At the r2SCAN meta-GGA level, PdLaSi in #194 shows a net magnetization of 0.0 μB/atom. According to r2SCAN meta-GGA, Mn$_{3}$Ba$_{4}$O$_{10}$ in #64 has a largest site-resolved magnetic moment of 2.43 μB, a J$_{s}$ of 0.00 T and an energy of the lowest non-ferromagnetic order relative to the ferromagnetic state of -38 meV per magnetic atom. Experiment gives it an ordered moment of 2.23 μB (orthorhombic, zigzag chains of face-sharing trimers, powder, for Mn, neutron diffraction). According to HSE06 hybrid DFT, RbKNa4As2 in R-3m has a calculated band gap E$_{g}$ of 1.2 eV. At the HSE06+D3 level, ScOF in #59 shows a calculated band gap E$_{g}$ of 6.5 eV. At the HSE06 hybrid DFT level, rhombohedral Y2TlAsSe2 in #166 shows a calculated minimum direct band gap of 1.89 eV. According to r2SCAN+U, O1-CoO$_{2}$ has a mass per unit volume of 4.80 g cm⁻³ and a signed distance to the hull of all other phases (positive above) of 188 meV atom⁻¹. At the r2SCAN+U level, double perovskite MnMgLa$_{2}$O$_{6}$ shows a largest site-resolved magnetic moment of 2.57 μB, a J$_{s}$ of 0.00 T and an energy of the lowest non-ferromagnetic order relative to the ferromagnetic state of -3 meV per magnetic atom. At the r2SCAN+U level, MnCuLi$_{2}$Br$_{6}$ in #1 shows a mass per unit volume of 4.24 g cm⁻³. At the r2SCAN meta-GGA level, B$_{5}$SeS$_{4}$ in #12 shows a formation enthalpy of -0.4 eV atom⁻¹. At the r2SCAN+rVV10 level, CuAsSe$_{2}$ in #8 shows a mass per unit volume of 5.69 g cm⁻³, an atomisation energy per atom of 3.25 eV atom⁻¹ and a D(E$_{F}$) of 0.045 per eV per atom. According to HSE06 hybrid DFT, BaCs$_{2}$F$_{4}$ in #122 has a calculated band gap E$_{g}$ of 8.1 eV. According to r2SCAN+rVV10, CuSiB$_{6}$ in #166 has a formation enthalpy of 0.1 eV atom⁻¹. At the G₀W₀@r2SCAN, before the exciton level, monticellite (MgCaSiO$_{4}$) shows a one-shot GW bandgap before subtracting the exciton binding energy of 8.02 eV. At the r2SCAN+U+rVV10 level, CrFeBr$_{4}$ in #13 shows a net magnetization of 0.0 μB/atom. At the r2SCAN meta-GGA level, Bi$_{6}$RhK in #148 shows a mass per unit volume of 9.01 g cm⁻³, a signed distance to the hull of all other phases (positive above) of 163 meV atom⁻¹, an atomisation energy per atom of 2.56 eV atom⁻¹ and a D(E$_{F}$) of 0.65 per eV per atom. According to r2SCAN+rVV10, GeNF in Iba2 has an atomic volume of 14 A^3/atom.